Simulation summary

## cubic GeSe, at a pressure of 4 GPa
DFT (PBEsol) results
V/N: 20.3 Å³ per atom
experiment: GeSe (Pnma) at ambient pressure: volume 22.57 Å³/atom (diffraction)

## SbNbO₄ (#65)
DFT-LDA results
V/N: 13.0 Å³ per atom
experiment: SbNbO4 (Pna21): volume 13.47 Å³/atom (diffraction)

## Sr₂Bi₂Se₅ (#164)
DFT-LDA results
V/N: 28.1 Å³ per atom

## MoRuSe₂Te₂ (#10)
DFT (PBE) results
V/N: 21.9 Å³ per atom

## cubic CsPbCl₃, ε_biax = -1.6% in the (111) plane
DFT (PBEsol) results
V/N: 35.0 Å³ per atom
experiment: unstrained CsPbCl3 (Pm-3m): volume 35.22 Å³/atom (diffraction)

## wüstite (FeO), under uniaxial strain of +4.5% in the [111] direction
DFT (PBE) results
V/N: 10.0 Å³ per atom
experiment: unstrained FeO (Fm-3m): volume 10.12 Å³/atom (298 K, diffraction)

## Zn₂As₂O₇ (#12)
PET-MAD-S 1.6 (machine-learned potential) results
V/N: 11.8 Å³ per atom
experiment: Zn2As2O7 (C2/c): volume 12.13 Å³/atom (240 K, diffraction)

## zinc-blende GaAs
r2SCAN meta-GGA results
V/N: 22.7 Å³ per atom
experiment: volume 22.59 Å³/atom (diffraction)

## Ca₂Au₂Pb (#127)
DFT (PBE) results
V/N: 25.8 Å³ per atom
experiment: volume 24.72 Å³/atom (293 K, diffraction)

## SnGeSi₂O₈ (#65)
PBE+D3 results
V/N: 9.6 Å³ per atom

## Pb2HfRuO6 (I4/m)
CHGNet 0.3.0 (machine-learned potential) results
V/N: 13.4 Å³ per atom

## CdSe (#225), under uniaxial strain of +1.2% in the [111] direction
PW91 results
V/N: 23.6 Å³ per atom
experiment: unstrained CdSe (P63mc): volume 28.05 Å³/atom (diffraction)

## Cd₂STe (#156)
MACE-MPA-0 (machine-learned potential) results
V/N: 31.5 Å³ per atom

## Mg₂InN (#63)
DFT-LDA results
V/N: 16.4 Å³ per atom

## PbZnTe₂ (#140)
DFT (PBE) results
V/N: 29.0 Å³ per atom

## alpha-NaAlO₂ (#166)
PET-OMat-S (machine-learned potential) results
V/N: 9.8 Å³ per atom

## Li4MgZnSiGeO8 (Pm), at 3 GPa
DFT (PBEsol) results
V/N: 10.1 Å³ per atom

## CoCuIn₂ (#123)
DFT (PBEsol) results
remark: not the ground state
V/N: 15.5 Å³ per atom

## SnSi₇ (#115)
GFN1-xTB (tight binding) results
V/N: 23.0 Å³ per atom

## Pb2FeNbO6 (P4/mmm), -0.75% biaxial strain in the (100) plane
DFT (PBEsol) results
V/N: 12.2 Å³ per atom

## CsRbOs₄O₁₂ (#119)
r2SCAN meta-GGA results
V/N: 14.4 Å³ per atom

## GeZrTi₂O₈ (#115)
MACE-MPA-0 (machine-learned potential) results
V/N: 10.9 Å³ per atom

## Al₃P₂As (#44), under uniaxial strain of +2% in the [001] direction
AM05 results
V/N: 21.5 Å³ per atom

## Ge₃C (#156)
GFN1-xTB (tight binding) results
V/N: 18.4 Å³ per atom

## Na₆MnO₅ (#107)
PBE+U results
V/N: 12.7 Å³ per atom

## HfZr₃O₈ (#25), ε_biax = +3% in the (001) plane
DFT (PBE) results
V/N: 12.1 Å³ per atom

## InNiO₃ (#194)
MACE-MPA-0 (machine-learned potential) results
V/N: 11.8 Å³ per atom

## NbTaSeTe₃ (#156)
rev-vdW-DF2 results
V/N: 25.7 Å³ per atom

## AuAlSe2 (P63/mmc)
PBEsol+D3 results
V/N: 22.1 Å³ per atom

## Li₂SnWO₆ (#146)
PET-OMat-S (machine-learned potential) results
V/N: 10.9 Å³ per atom

## VTaSe₄ (#187), (101̄0)-layered antiferromagnetic order
PBE+D3(BJ) results
V/N: 20.3 Å³ per atom

## baddeleyite-type TiO₂ (#14)
PET-OMAD-S (machine-learned potential) results
V/N: 9.5 Å³ per atom
experiment: volume 8.68 Å³/atom (diffraction)